Formula  Space group  System  Functional  Remark  Result  experimental value
monoclinic thallium gold cadmium sulfide TlAuCdS2  P2/c, no. 13  lattice parameters set to TlAgCdS2 values  PET-MAD-S 1.6 (machine-learned potential)  -  shear modulus (VRH average) 6.42 GPa; VRH Young's modulus 17.54 GPa; Poisson's ratio ν_H in the Hill approximation 0.366; isotropic aggregate V_P 2.038 km s⁻¹; polycrystalline transverse sound velocity 0.937 km s⁻¹; Debye temperature (elastic) 105.8 K  -
tetragonal La2NBi  P4/nmm, no. 129  -  DFT-PBEsol  -  density of states N(E) averaged over approximately E_F ± 0.2 eV 0.143 states/eV per atom  -
Co2ZrSi2  I4/mmm  -1% uniaxial strain along [100]  PET-OMat-S (machine-learned potential)  -  strain energy 0.930 meV/atom; σ_uniaxial (tensile > 0) -2.163 GPa  -
cubic double perovskite strontium aluminum tantalate  -  under biaxial strain of +1.5% in the (110) plane  DFT-r2SCAN  -  effective mass of electrons 0.86 mₑ  -
GeIn4STe6  P-3m1  -  rev-vdW-DF2  -  mean atomic volume 29.3 Å³/atom  -
NbW3Se7Te  P3m1  -  r2SCAN+rVV10  -  density of states N(E) averaged over approximately E_F ± 0.4 eV 0.261 states/eV per atom  -
rhombohedral lanthanum gold telluride LaAuTe2  R-3m, no. 166  -  DFT-r2SCAN  -  mean atomic volume 30.9 Å³/atom  -
α-zinc phosphide  P42/nmc, no. 137  -  DFT-PBEsol  -  mean atomic volume 17.9 Å³/atom  volume 18.59 Å³/atom (diffraction)
rhombohedral ruthenium antimonide Ru2Sb3  R-3c, no. 167  -  DFT-HSE06  -  mean atomic volume 21.2 Å³/atom  -
tetragonal copper zinc zirconium selenide Cu2ZnZrSe4  I-42m, no. 121  -  SCAN+rVV10  -  computed min. direct gap 0.979 eV  -
trigonal lead beryllium zinc selenide PbBeZn2Se4  P3m1, no. 156  -  r2SCANh  -  computed bandgap 1.10 eV  -
ZrRuCo4  F-43m  +1% biaxial strain in the (001) plane  DFT-PBEsol  -  computed bandgap 0.00 eV  -
rhombohedral Ga5P2As2Sb  R3m, no. 160  -  DFT-r2SCAN  doubtful: the gap is so narrow that the bands may be crossed or inverted  computed bandgap 0.10 eV  -
C6H6N4O2  P-1  -  r2SCAN+D3(BJ)  -  computed min. direct gap 2.787 eV  -
tetragonal Sc-Li-Zn compound Sc4Li3Zn  P4/mmm, no. 123  -  DFT-PBEsol  -  bulk modulus B_0 44 GPa  -
tetragonal Sc-Co-Pb compound Sc5Co4Pb  P4/mmm, no. 123  -  WC  -  density of states N(E) averaged over approximately E_F ± 0.2 eV 0.504 states/eV per atom; spin polarisation in the vicinity of the Fermi level 8.20 %; maximum site-projected spin moment 0.394 Bohr magnetons  -
Ta10Si6C  P-31m  -  DFT-r2SCAN  -  density of states N(E) averaged over approximately E_F ± 0.4 eV 0.398 states/eV per atom  -
trigonal Ti2Sn2S7Se  P3m1, no. 156  -  PET-OMAD-S+D3(BJ) (machine-learned potential)  -  formation energy per atom -0.96 eV/atom  -
orthorhombic NiO2F  C2221, no. 20  -  DFT-HSE06  -  formation energy per atom -0.64 eV/atom  -
C22H32S4  P-1  -  PBEsol+D3(BJ)  -  hole effective mass m_h* harmonically averaged over directions 1.966 mₑ  -
monoclinic AlCl2Br  C2/m, no. 12  -  r2SCAN+D3(BJ)  -  mean atomic volume 29.8 Å³/atom  -
A15 Zr3Au  Pm-3n, no. 223  under biaxial strain of +3% in the (111) plane  DFT-r2SCAN  -  a 5.563 Å; density ρ 9.105 g cm⁻³; average nearest-neighbor distance ⟨d_NN⟩ 2.846 Å; min. Au–1NN distance 3.036 Å; first-shell Au bond distance (max.) 3.181 Å; strain component in the direction normal to (111) -3.285 %  unstrained Zr3Au (Pm-3n): a = 5.486 Å (diffraction)
rhombohedral TiSn3S7Se  R3m, no. 160  uniaxial [0001] strain of +2%  DFT-PBEsol  -  strain energy 2.027 meV/atom; σ_uniaxial (tensile > 0) 1.498 GPa  -
orthorhombic Ti-Cu-Al compound TiCu6Al  Pmm2, no. 25  -  EAM (force field)  doubtful: it relaxed to a cell whose proportions differ from the given one's by over 8%; without LO-TO splitting  maximum zone-center phonon frequency (no LO-TO splitting) 291 cm⁻¹  -
PbSnZn2Se4  R3m  -  DFT-PBEsol  -  density of states N(E) averaged over approximately E_F ± 0.2 eV 0.103 states/eV per atom  -
Au4Ag2Cd3  C2/m  -0.8% biaxial strain in the (010) plane  r2SCAN+D3(BJ)  -  density of states N(E) averaged over approximately E_F ± 0.2 eV 0.290 states/eV per atom; strain energy 1.156 meV/atom; mean in-plane normal stress in the tension-positive convention -1.282 GPa  -
Cr2Pd3Pt5  Pm  spins ferromagnetic  HSE12s  doubtful: the cell isn't fully relaxed  mean atomic volume 15.2 Å³/atom  -
tetragonal Fe4STe3  P4mm, no. 99  under biaxial strain of +1.5% in the (001) plane  r2SCAN+rVV10  -  magnetic moment per atom 1.44 Bohr magnetons per atom  -
SnGeSe2  Pm  +0.75% uniaxial strain along [010]  rev-vdW-DF2  doubtful  effective mass of electrons 0.24 mₑ  -
tetragonal Y-Ir-Au compound Y4Ir3Au  P4/mmm, no. 123  under 1.5 GPa  DFT-HSE06  doubtful  density of states N(E) averaged over approximately E_F ± 0.2 eV 0.343 states/eV per atom  -
cubic scandium thallium carbide Sc3TlC  Pm-3m, no. 221  -  DFT-r2SCAN  -  shear modulus (VRH average) 89.01 GPa; VRH Young's modulus 208.0 GPa; C11 229.2 GPa; C12 42.09 GPa; C44 86.10 GPa; Poisson's ratio ν_H in the Hill approximation 0.168  -
cubic Mg6Si2NF  Fm-3m, no. 225  under biaxial strain of +1.6% in the (111) plane  DFT-r2SCAN  -  mean atomic volume 15.8 Å³/atom  -